Within r2SCAN+D3(BJ), PbI4 (P-43m, cubic) (remark: without LO-TO splitting) is found to have an ω_max(Γ) of 152 1/cm. In2SeS (R3m, rhombohedral) was studied in PBE+D3(BJ) (remark: without LO-TO splitting), where its ω_max(Γ) equals 264 1/cm. Within DFT (PBEsol), InScN2 (R-3m, rhombohedral) ((0001) biaxial strain, ε = +0.75%) (remark: without LO-TO splitting) is found to have an ω_max(Γ) of 571 1/cm. Experimentally, unstrained GaSb (zinc blende, F-43m) has a highest zone-centre phonon of 225.6 cm⁻¹ (Raman scattering). GaSb (under uniaxial strain of +3% in the [111] direction) was studied in TPSS (remark: without LO-TO splitting), where its ω_max(Γ) equals 209 1/cm. Ge3Si (R3m) (+2.4% biaxial strain in the (11-20) plane) was studied in Tersoff (force field) (remark: without LO-TO splitting), where its ω_max(Γ) equals 416 1/cm. InBNP (P3m1, trigonal) was studied in PET-MAD-S 1.6+D3(BJ) (machine-learned potential) (remark: without LO-TO splitting), where its ω_max(Γ) equals 900 1/cm. Within DFT-LDA, Pb8SnSiGe2 (I4/mmm) (remark: without LO-TO splitting) is found to have an ω_max(Γ) of 175 1/cm. HgTl2Te4 (I-4) was studied in PET-OMAD-S (machine-learned potential) (remark: without LO-TO splitting), where its ω_max(Γ) equals 144 1/cm. In2SbAs (P3m1, trigonal) was studied in DFT (PBE) (remark: without LO-TO splitting), where its ω_max(Γ) equals 197 1/cm. LiInO (P-42m, tetragonal) was studied in MACE-MPA-0 (machine-learned potential) (remark: without LO-TO splitting), where its ω_max(Γ) equals 741 1/cm. InB3N4 (Pmm2) was studied in PBE+D3(BJ) (remark: without LO-TO splitting), where its ω_max(Γ) equals 1570 1/cm. Mo4VSi10 (I4/mmm, tetragonal) was studied in PET-OMAD-S (machine-learned potential) (remark: without LO-TO splitting), where its ω_max(Γ) equals 419 1/cm. BeGeN2 (P-6m2) was studied in DFT-LDA (remark: doubtful; without LO-TO splitting), where its ω_max(Γ) equals 953 1/cm. In2SrSi2 (I4/mmm, tetragonal) was studied in PET-OMat-S (machine-learned potential) (remark: without LO-TO splitting), where its ω_max(Γ) equals 371 1/cm. Ga2PAs (Pmn21) (+1% biaxial strain in the (001) plane) was studied in DFT (PBEsol) (remark: without LO-TO splitting), where its ω_max(Γ) equals 359 1/cm. Measurements on unstrained KF (Fm-3m) find a highest zone-centre phonon of 185.8 cm⁻¹. Within DFT (PBEsol), rock-salt KF (under uniaxial strain of -2% in the [001] direction) (remark: without LO-TO splitting) is found to have an ω_max(Γ) of 217 1/cm. InCuFeCr (P4mm, tetragonal) was studied in SevenNet-l3i5 (machine-learned potential) (remark: not the ground state; without LO-TO splitting), where its ω_max(Γ) equals 236 1/cm. Measurements on CdS (F-43m) find a highest zone-centre phonon of 246 cm⁻¹ (film, 4.1 nm, 100 K, in situ resonant Raman). CdS (P6_3mc, hexagonal) (keeping the CdSe lattice) was studied in Stillinger-Weber (force field) (remark: without LO-TO splitting), where its ω_max(Γ) equals 349 1/cm. Within DFT (PBE), HfCsF3 (Pm-3m, cubic) (remark: doubtful; without LO-TO splitting) is found to have an ω_max(Γ) of 293 1/cm. Within PET-OMat-S (machine-learned potential), Pb5STe4 (I4/mmm, tetragonal) (remark: without LO-TO splitting) is found to have an ω_max(Γ) of 185 1/cm. Within MACE-MPA-0 (machine-learned potential), TiSiO4 (C2, monoclinic) (remark: without LO-TO splitting) is found to have an ω_max(Γ) of 1099 1/cm. MoCaSr2O6 (Fm-3m, cubic) (at a pressure of 1.5 GPa) was studied in DFT (PBE) (remark: without LO-TO splitting), where its ω_max(Γ) equals 829 1/cm. MoWO6 (P4mm, tetragonal) (at a pressure of 3 GPa) was studied in PET-MAD-S 1.6 (machine-learned potential) (remark: without LO-TO splitting), where its ω_max(Γ) equals 1015 1/cm. When unstrained PtK2C2 (P-3m1) is measured, the highest zone-centre phonon is 1840 cm⁻¹ (powder, Raman). Within PET-OMat-S (machine-learned potential), PtK2C2 (P-3m1, trigonal) ((11-20) biaxial strain, ε = +1.5%) (remark: without LO-TO splitting) is found to have an ω_max(Γ) of 1774 1/cm.